Simulation summary

Calculations on YRu2As2 (space group I4/mmm) with r2SCAN meta-GGA yield a minimum over directions of the r2SCAN phonon-limited resistivity ρ at 300 K of 18.68 μΩ-cm, a ratio of the largest to the smallest principal resistivity calculated with r2SCAN of 3.1, a ρ_ph(77 K) from Ziman's resistivity formula of 6.03 μΩ-cm, a temperature coefficient of the phonon-limited resistivity at 300 K in r2SCAN of 0.36 % per K, a Drude relaxation time at 300 K (r2SCAN) of 8.6 fs and a ħω_p (r²SCAN) of 4.08 eV.
Calculations on bismuth selenoiodide (space group Pmmn, #59) with r²SCAN+rVV10 (remark: without LO-TO splitting) yield a maximum zone-center phonon frequency (no LO-TO splitting) of 148 cm^-1. Experiment gives BiSeI (Pnma) a highest zone-centre phonon of 181 cm⁻¹ (film, Raman).
Calculations on F5RbTi (space group C2/m, #12) with r2SCAN meta-GGA yield a ρ_calc of 3.49 g cm⁻³, an energy above the lowest-energy combination of other phases of 44 meV/atom and an atomization energy per atom of 4.96 eV per atom.
With DFT (PBEsol), we obtain for NiAs-type scandium monotelluride a mean atomic volume of 24.5 A^3/atom.
With r²SCAN+rVV10, we obtain for Ti2O3(OH)2·2H2O (space group Cm) a ρ_calc of 2.73 g cm⁻³, an energy above the lowest-energy combination of other phases of 54 meV/atom and an atomization energy per atom of 4.86 eV per atom.
Calculations on NiAs-type IrSb (compare: mixture) with PBE against the same mixture yield a PBE energy relative to the mixture of competing phases of 103 meV/atom.
Calculations on AsCdIn4Rb2 (space group P4mm, #99) with r²SCAN+rVV10 yield an intraband plasma frequency maximised over crystal directions of 4.21 eV and a range of the plasma energy ħω_p over all directions (highest minus lowest) of 3.69 eV.
Calculations on LiBeP (space group F-43m) with r²SCAN+rVV10 yield a net magnetization of 0.00 Bohr magnetons per atom.
With r²SCAN+rVV10, we obtain for cadmium phosphorus triselenide (space group R-3, #148) a formation energy of -0.41 eV per atom.
With r2SCAN meta-GGA, we obtain for RbHClF (space group Cm) a compression modulus of 13 GPa.
Calculations on H2K2Pd (space group Fdd2, #43) with r2SCAN meta-GGA yield a mean atomic volume of 23.9 A^3/atom.
With r²SCAN, for the best-conducting or the mean polarisation, we obtain for CsCu2Se2 (space group Pmm2, #25) (wavelength: 633, thickness: 10) a lowest plasmon energy (best-conducting or mean polarization) of 1.94 eV.
Calculations on CdS2Zn (space group I-42d, #122) with r2SCAN meta-GGA yield a mean atomic volume of 22.3 A^3/atom.
Calculations on Na2NbWO5N (space group Pc) with r2SCAN meta-GGA yield a static k value of 51.2.
Calculations on Pb2SnBrF5 (space group P4mm) with r²SCAN+rVV10 yield a ρ_calc of 7.40 g cm⁻³, an energy above the lowest-energy combination of other phases of -1 meV/atom and an atomization energy per atom of 4.05 eV per atom.
Calculations on barium titanium oxide (space group P63mc, #186) with r2SCAN meta-GGA yield a net magnetization of 0.00 Bohr magnetons per atom.
With r2SCAN meta-GGA, we obtain for InSn2Yb2 (space group Cmmm, #65) a net magnetization of 0.00 Bohr magnetons per atom.
Calculations on B2Ru3Y (space group P6/mmm, #191) with anisotropic Eliashberg theory in r²SCAN yield a T_c (anisotropic Eliashberg, r2SCAN) of 5.3 K. In experiments on B2Ru3Y (P6/mmm), the superconducting temperature is 0.71 K (from the heat capacity, on a polycrystal).
Calculations on Cl2CsInS (space group Pnma, #62) with r²SCAN+rVV10 yield a calculated band gap E_g of 3.19 eV.
With HSE06 hybrid DFT, we obtain for ThO2 (space group Pnma) a calculated band gap E_g of 5.04 eV. As measured, ThO2 (Fm-3m) has a band gap of 5.75 eV.
Calculations on LiBiCl4 (space group P-1) with r²SCAN+rVV10 yield a mean atomic volume of 24.0 A^3/atom.
With r2SCAN meta-GGA, we obtain for WOSCl6 (space group C2) a net magnetization of 0.00 Bohr magnetons per atom.
With PBEsol, for the best-conducting or the mean polarisation, we obtain for Ba4Hg3Pt (space group Im-3m, #229) (wavelength: 800, thickness: 10) a lowest plasmon energy (best-conducting or mean polarization) of 8.10 eV.
With r2SCAN meta-GGA, we obtain for ScSi3Y4 (space group P-31m, #162) a mean atomic volume of 23.6 A^3/atom.
Calculations on CaSrTl6 (space group P4/mmm, #123) with r²SCAN, at 300 K with vibrations yield an equilibrium volume at 300 K (r2SCAN + phonons) of 30.05 A^3/atom.
With r2SCAN meta-GGA, we obtain for CuNaS (space group P63/mmc, #194) a calculated direct gap E_g^dir of 0.76 eV.
With r²SCAN+U, we obtain for CoF5Li3 (space group P-1, #2) (remark: the magnetic order is undecided) a net magnetization of 0.33 Bohr magnetons per atom.
Calculations on CrInS3 (space group R3c, #161) with r²SCAN+rVV10 yield a ρ_calc of 4.55 g cm⁻³, an energy above the lowest-energy combination of other phases of 49 meV/atom and an atomization energy per atom of 3.99 eV per atom.
With r2SCAN meta-GGA, we obtain for half-Heusler LiGaSn (space group F-43m) a calculated band gap E_g of 0.00 eV.
With DFT-LDA, we obtain for CuHfLiP2 (space group P3m1, #156) a formation energy of -0.84 eV per atom.
With r²SCAN+rVV10, we obtain for Ag3BH4K2 (space group R3, #146) a lowest of the three principal plasma energies of 0.47 eV, a fraction of incident solar radiation absorbed by a flat surface of 37 %, a −ε_1/ε_2 at 633 nm of 4.33, a reflectance R at λ = 633 nm of 68 %, a light transmittance τ_v of a layer of thickness 10 nm under daylight illumination of 90 % and a variation of reflectance R with polarisation at 633 nm of 77 points.
Calculations on hexagonal sodium antimonide with r²SCAN with independent particles and r²SCAN's gap, where absorption reaches 1 per μm yield a threshold energy hν for an absorption coefficient of 1 per micron of 1.07 eV.